First-principles data

[DFT-PBE] B2 TiPt: cell volume per atom = 16 Å^3/atom [measured: volume 16.26 Å³/atom (diffraction)]
[mBJ] Cd5 S4 Se1 [R3m], 6 GPa: hole effective mass mh* harmonically averaged over directions = 0.580 m_e